PdNiSn4(101) surface (P4/mmm), 3.7 Å thick layer by HISS (remark: doubtful) => work function Φ 4.36 eV
LaRhPdSbAs (P4/nmm) by r2SCAN meta-GGA => average DOS within approximately ±0.4 eV of the Fermi level 0.410 states/eV per atom
NaGdS2 (R-3m), neutral Na vacancy, cell size N_atoms = 28 by HSE12 => net spin magnetisation per cell 48 μ_B, highest spin magnetic moment among all atomic sites 6.877 μ_B
Sr2CaSnTe4 (P2/m), neutral Sr vacancy (site 2 of 2), 32-atom cell by HSE06 hybrid DFT => theoretical largest spacing between adjacent energy levels near the Fermi level 2.053 eV, theoretical energy gap between occupied and unoccupied states 0.000 eV
SrMg3La2(110) surface (P4/mmm), 8.4 Å thick layer by r2SCAN meta-GGA => surface formation energy 0.73 J/m2
AgSn(110) surface (I4/m), 15.0 Å thick layer by HSE06 hybrid DFT => work function Φ 4.27 eV
UAu2 (P6/mmm) by PET-OMat-S (machine-learned potential) (remark: not the ground state) => mean atomic volume 20.7 A^3/atom [observed: volume = 20.31 Å³/atom (diffraction)]
Y3Sc2AlN6 (Cm) by DFT (PBEsol) => G_Hill 118.0 GPa, Young's modulus E in the Hill approximation 290.0 GPa, Hill-averaged Poisson ratio 0.229
MgPd2Au5 (Pbam), Au-site Cd (site 3 of 3), 1 in every 20 substituted by r²SCAN+SOC => average DOS within approximately ±0.4 eV of the Fermi level 0.260 states/eV per atom
BaCaZn, (100) film, about 14 Å thick (on the ordered crystal's own axes), with Sr for the outermost Ca by r2SCAN meta-GGA => work function Φ 2.69 eV
PuH3 (P63/mmc), Pu-site La, 1 in every 6 substituted by DFT-LDA => average DOS within approximately ±0.4 eV of the Fermi level 1.205 states/eV per atom, near-EF spin polarization 95.53 %, net spin magnetisation per cell 24.54 μ_B, highest spin magnetic moment among all atomic sites 3.927 μ_B
CsPbI3 (Cmcm) by r2SCAN meta-GGA => length of lattice vector a 4.781 Å, lattice parameter b 15.84 Å, c-axis length 12.40 Å
CuBiSF2(110) surface (Cmcm), 3.7 Å thick layer by r2SCAN meta-GGA => electron affinity χ 3.17 eV
Ga2AlP3(100) surface (C2), 17.3 Å thick layer by HSE06@PBE => VBM depth below vacuum 5.87 eV
Ti3Co2Cu3(10-10) surface (P-62m), 5.6 Å thick layer by DFT (PBEsol) => average DOS within approximately ±0.2 eV of the Fermi level 1.131 states/eV per atom
Ga2BAs3(100) surface (I-4m2), 7.5 Å thick layer by HSE06 hybrid DFT => theoretical bandgap 0.77 eV
Sr2P2O7 (C2/m), Sn substituting for P, 16.7% Sn by BLYP => net spin magnetisation per cell 0.987 μ_B, highest spin magnetic moment among all atomic sites 0.702 μ_B
CdSnSb2(110) surface (I-42d), 13.8 Å thick layer by DFT-LDA => VBM depth below vacuum 4.66 eV
TiNiAl2(11-20) surface (P3m1), 8.4 Å thick layer by DFT (PBEsol) => work function Φ 3.60 eV
Ca2Zn2SiGe (P-6m2), neutral Zn vacancy (next to 3 Si), cell size N_atoms = 24 by rMS-RPBEl => average DOS within approximately ±0.4 eV of the Fermi level 0.242 states/eV per atom
CuAg3Zn2Sn2S8 (P1) by PET-OMat-S (machine-learned potential) => formation energy per atom -0.37 eV/atom
In4GaAs4Sb(010) surface (Cm), 4.3 Å thick layer by r²SCAN+D3(BJ)-ATM => surface formation energy 0.52 J/m2
Y2V2O7 (C2/m), (110) surface, 5.3 Å film by HISS => VBM depth below vacuum 5.88 eV
UCu5 (F-43m), neutral U vacancy, 24-atom cell by DFT (PBEsol) => near-EF spin polarization 53.47 %
HfZr5Al2N2 (Amm2) by r2SCAN meta-GGA => density ρ 6.855 g/cm³, ⟨dNN⟩ 2.390 Å, length of lattice vector a 8.937 Å, lattice parameter b 3.364 Å, c-axis length 11.55 Å, mean separation ⟨d⟩ between hafnium and its 2 closest neighbors 2.270 Å
MgSc2In (Pmmm) by r2SCAN meta-GGA => average DOS within approximately ±0.2 eV of the Fermi level 0.830 states/eV per atom, Fermi velocity averaged over the Fermi surface 2.740 10⁵ m/s
SrAgIn (P-62m), (10-10) surface, 6.7 Å film by HSE06 hybrid DFT (remark: doubtful) => average DOS within approximately ±0.2 eV of the Fermi level 0.434 states/eV per atom
Ti2TaNb3 (P-1), (100) surface, 10.4 Å film by r2SCAN meta-GGA => average DOS within approximately ±0.2 eV of the Fermi level 1.289 states/eV per atom
MgSn7O8 (Amm2), sheet, 2 layers by sX-LDA (remark: doubtful) => VBM depth below vacuum 4.82 eV
Pb3SnSe2Te2 (R3m), Te-site Sb (next to 6 Pb), 1 in every 8 substituted by r2SCAN meta-GGA => length of lattice vector a 4.439 Å, c-axis length 44.02 Å, mean dopant-site bond length (CN = 6) 3.146 Å, volumetric strain based on volume per atom -0.578 %
CeAl, (110) film, about 9 Å thick by DFT (PBEsol) => length of lattice vector a 5.212 Å, lattice parameter b 5.933 Å, ⟨dNN⟩ 2.792 Å, z_max − z_min of the atomic positions 7.084 Å
β-U2N3(0001) surface, 17.0 Å thick layer by PBEsol+SOC => surface formation energy 1.31 J/m2